Q: What does r2SCAN meta-GGA give for PdSO4 (space group C2/c, no. 15)?
A: The average volume per atom is 14 Å³/atom.

Q: What does revTPSS give for Hf3ScN2 (space group P-3m1, no. 164)?
A: The average volume per atom is 15 Å³/atom.

Task: estimate the r2SCAN meta-GGA result for Zr2Ti3Si4 (space group P21/c).
Answer: average volume per atom 16 Å³/atom

Task: estimate the r²SCAN+rVV10 result for VIrSb4C6O6F26 (space group P1, no. 1).
Answer: average volume per atom 15 Å³/atom

Q: What does r²SCAN+rVV10 give for RuAsTe (space group P2_1/c, no. 14)?
A: The average volume per atom is 20 Å³/atom.

Task: estimate the r²SCAN+rVV10 result for CoYO3 (space group Pnma, no. 62) (spin polarization neglected).
Answer: average volume per atom 10 Å³/atom

Task: estimate the r2SCAN meta-GGA result for FeZrGe2 (space group Pbam, no. 55).
Answer: average volume per atom 16 Å³/atom

Q: What does r2SCAN meta-GGA give for WMnMg2O6 (space group P-1, no. 2)?
A: The average volume per atom is 11 Å³/atom.

Q: What does r²SCANh give for cation-ordered orthorhombic TiZnN2?
A: The average volume per atom is 12 Å³/atom.

Q: What does r2SCAN meta-GGA give for Y3Te4 (space group I4/mmm, no. 139)?
A: The average volume per atom is 33 Å³/atom.

Q: What does HSE06 hybrid DFT give for Ba3B2N4 (space group P2_12_12_1, no. 19)?
A: The average volume per atom is 19 Å³/atom.
Experiment gives it a volume of 19.25 Å³/atom (diffraction).

Q: What does BEEF-vdW give for SnCu3 (space group Pmmn, no. 59)?
A: The average volume per atom is 15 Å³/atom.
When it is measured, the volume is 14.05 Å³/atom (diffraction).